{"formula": "TaVMo₂Se₈", "sg": "P-6m2, No. 187", "xc": "DFT (r2SCAN)", "magnetization M [μ_B/atom]": 0.08}
{"formula": "Fe₆GaSn", "sg": "P-6m2, No. 187", "case": "(0001)-layered antiferromagnetic order", "xc": "DFT-LDA", "magnetization M [μ_B/atom]": 0.04}
{"formula": "PtCo₃SiS₂", "sg": "R-3m, No. 166", "xc": "RPBE", "magnetization M [μ_B/atom]": 0.34}
{"formula": "calcite-type vanadium(III) borate", "case": "ferromagnetically ordered", "xc": "optB86b-vdW", "magnetization M [μ_B/atom]": 0.40, "expt.": "VBO3 (R-3c): net moment 0.362 μB/atom (from static magnetisation)"}
{"formula": "Fe₂CoPd", "sg": "P4/mmm, No. 123", "case": "same cell size and shape as Fe₂CoNi", "xc": "rVV10", "magnetization M [μ_B/atom]": 1.83}
{"formula": "Cr₃RuAs₄", "sg": "P2/m, No. 10", "xc": "revPBE", "magnetization M [μ_B/atom]": 0.97}
{"formula": "MnFe5Sn2Ge2", "sg": "Cm", "case": "+3% uniaxial strain along [100], other dimensions held", "xc": "DFT (PBE)", "magnetization M [μ_B/atom]": 1.13}
{"formula": "Bi₂ScFeO₆", "sg": "R3, No. 146", "case": "(11-20) in-plane biaxial strain of +3%", "xc": "DFT (PBEsol)", "magnetization M [μ_B/atom]": 0.50}